Calculated properties

According to PBEsol+DMFT, RuSi (space group P4/nmm) has a max. long-lived d moment (PM state) of 0.097 μ_B, a largest equal-time local magnetic moment of any d shell of 1.442 μ_B and a m*/m_band of 1.143.

At the GGA-PBEsol level, Li2GaAlSe4 (space group I-42m) shows a G_Hill of 16.88 GPa, a Hill-averaged Young's modulus of 44.64 GPa, an elastic stiffness c11 of 59.83 GPa, an elastic stiffness c12 of 44.34 GPa and an elastic stiffness c13 of 28.96 GPa.

At the GGA-PBEsol level, CrV (space group Pm-3m) shows a density of states N(E) averaged over approximately E_F ± 0.2 eV of 0.919 states/eV per atom, a mean Fermi velocity ⟨v_F⟩ of 4.794 10⁵ m/s, a G_Hill of 58.83 GPa, a Hill-averaged Young's modulus of 163.1 GPa, an elastic stiffness c11 of 406.9 GPa and an elastic stiffness c12 of 156.0 GPa.

At the HSEsol+SOC level, GaMg3La4 (space group R-3m) shows a calculated VBM–CBM gap of 0.00 eV.

According to r²SCAN, In4CdP4Se (space group R3m) has a calculated density of 4.887 g/cm3, an average nearest-neighbor distance ⟨d_NN⟩ of 2.554 Å, a cell length a of 4.195 Å, a lattice parameter c of 51.81 Å and a mean In-site bond distance (CN = 4) of 2.565 Å.

At the rVV10 level, PtSnHf2Se8 (space group P3m1) shows a ΔH_f of -0.80 eV per atom.

According to SevenNet-0 (machine-learned potential), Ru2CO (space group I41/amd) has a volume of 10.6 A^3/atom.

According to HSEsol, ZnIn2O4 (space group Imma) (on the lattice of ZnGa2O4) has a calculated VBM–CBM gap of 2.71 eV.

According to r²SCAN+rVV10, Ba3Ca3Bi2SbH3 (space group R32) (remark: doubtful: it includes the strain energy of another functional's geometry) has a ΔE_mix vs. P-6m2 BaCaBiH and P-6m2 BaCaSbH of 0.372 meV/atom.

At the MACE-MPA-0 (machine-learned potential) level, K2TlTaSe4 (space group I-42m) shows a lowest ω_opt(Γ) (< 0 if imaginary) of 23.58 cm-1.

Experimentally, FeBiO3 (perovskite) has a saturation moment per atom of 0.01 μB (in a saturating field, 5 K, weak ferromagnetism of canted antiferromagnet, epitaxial film, SQUID magnetometry). According to r²SCAN, rhombohedral FeBiO3 (space group R3c) (uniaxial strain ε = -0.5% along [0001]) has a net magnetization of 0.00 μB/atom.

At the HSE level, Si3C (space group Imm2) shows a ΔH_f of 0.48 eV per atom.

According to GGA-PBEsol, BaLa3Pd (space group I4mm) (on the lattice of BaSr3Pd) has a calculated VBM–CBM gap of 0.00 eV.

According to r²SCAN, MgCo2Al3 (space group P4/mmm) (on the lattice of MgRu2Al3) has a density of states N(E) averaged over approximately E_F ± 0.2 eV of 0.272 states/eV per atom, a spin polarization around the Fermi energy of 17.72 %, a largest single-site spin moment (m_max) of 0.895 μ_B, an intraband plasma frequency ω_p (isotropic average) of 4.467 eV, a Drude plasma frequency for light polarized in the basal plane of 4.656 eV and a c-axis Drude plasma frequency of 4.063 eV.

When Sc2Te3 (Fddd) is measured, the volume is 29.41 Å³/atom (298 K, diffraction). According to SCAN+rVV10, Sc2Te3 (space group P21/m) has a volume of 30.1 A^3/atom.

According to r²SCAN+SOC, Ni4ZrHfB4 (space group Cmmm) has a density of states N(E) averaged over approximately E_F ± 0.2 eV of 0.512 states/eV per atom.

According to r²SCAN, Ta2BaO6 (space group P-31m) (biaxially strained by +1.5% in the (11-20) plane) has a volume of 15.9 A^3/atom.

In the lab, BaTiO3 (R3m) shows a volume of 12.85 Å³/atom (diffraction). At the HISS level, rhombohedral BaTiO3 (space group R3m) shows a volume of 12.7 A^3/atom.

At the LDA level, CdHg3Zn4Se8 (space group P3m1) shows a ΔH_f of -0.45 eV per atom.

According to r²SCAN+SOC, Mg7Sb (space group P-6m2) has a ΔH_f of -0.07 eV per atom.

At the PET-OMat-S (machine-learned potential) level, ZnRh2Ta (space group I4/mmm) shows an elastic stiffness c44 of 103.8 GPa, a ν (Hill average) of 0.333, a speed of sound (longitudinal, polycrystalline) of 5.027 km s⁻¹, a polycrystalline shear wave velocity of 2.518 km s⁻¹ and a Debye temperature derived from elastic moduli of 341.9 K.

According to r²SCAN+rVV10, WZrS4 (space group P-6m2) has a density of states N(E) averaged over approximately E_F ± 0.2 eV of 0.311 states/eV per atom.

At the r²SCAN level, Mo2IrRh (space group P4/mmm) (+0.8% biaxial strain in the (001) plane) shows a calculated VBM–CBM gap of 0.00 eV.

According to r²SCAN, Na2KSbO4 (space group I-42m) has a hole conductivity effective mass (directional harmonic mean) of 4.460 m_0.